DFT results

Formula; Space group; Case; Functional; Remark; Result; measured
zinc blende gallium(III) antimonide; No. 216; +1% (001) biaxial strain; SevenNet-0 (machine-learned potential); without LO-TO splitting; maximum zone-center phonon frequency (no LO-TO splitting) 180 1/cm; GaSb (F-43m): highest zone-centre phonon 226 cm⁻¹ (by Raman scattering, on a bulk sample)
Hf₃GeO₈; No. 12; -; DFT-PBE; -; ΔE_f -3.02 eV per atom; -
Ba₂Sr₂Mn₃O₁₀; No. 139; -; DFT-r2SCAN; -; magnetic moment per atom 0.55 Bohr magnetons per atom; -
ordered Cd₀.₈Hg₀.₂Se; No. 156; -; PET-MAD-S 1.6 (machine-learned potential); -; mean atomic volume 29.0 Å3/atom; -
ordered Zr₀.₂₅Ti₀.₇₅O₂; No. 21; -; DFT-PBEsol; -; mean atomic volume 12.1 Å3/atom; -
ordered W₀.₂₅Mo₀.₇₅S₂; No. 44; uniaxially strained by -1% along [001]; r2SCAN+D3(BJ); -; theoretical band-gap energy 1.02 eV; -
alpha-magnesium metal; -; +1% (0001) biaxial strain; DFT-PBEsol; -; lowest zone-center optical phonon frequency (negative if imaginary) 132.6 1/cm; -
SrCaZrTiO6; P-421m; -; r2SCANh; doubtful: it includes the strain energy of another functional's geometry; E − E(I4̄ ordering) 4.584 meV/atom; -
Hf₂Si₄C₃Ge₃; No. 156; -; rev-vdW-DF2; -; mean atomic volume 16.1 Å3/atom; -
Mg10CdPb; P-62m; -; DFT-PBEsol; -; "lattice constant a 5.512 angstrom; c lattice constant 10.28 angstrom; density ρ 3.455 g/cm^3; average nearest-neighbour interatomic distance 3.126 angstrom"; -
AgBiSCl₂; No. 63; -; PBEsol+D3(BJ); -; electron effective mass 0.34 m₀; -
Lu₃Co₆Ga₂; No. 229; -; DFT-PBE; -; magnetic moment per atom 0.42 Bohr magnetons per atom; -
BiSb₃Te₆; -; two-dimensional (2D) nanosheet; RPBE+D3; -; IP 4.82 eV; -
CoMo; No. 221; -; DFT-PBEsol; not the ground state; "density ρ 9.914 g/cm^3; average nearest-neighbour interatomic distance 2.564 angstrom; lattice constant a 2.960 angstrom; ⟨d_NN⟩ (Mo site, 8-fold coordination) 2.564 angstrom"; -
MoAl₅; No. 182; -; DFT-PBE; -; density of electronic states g(E) within roughly 0.4 eV on either side of the Fermi level 0.189 states/eV per atom; -
Co₄Ni₃Cu; No. 47; uniaxially strained by +3% along [010], zero transverse strain; EAM (force field); -; "strain energy per atom 6.590 meV/atom; tension-positive uniaxial stress 6.075 GPa"; -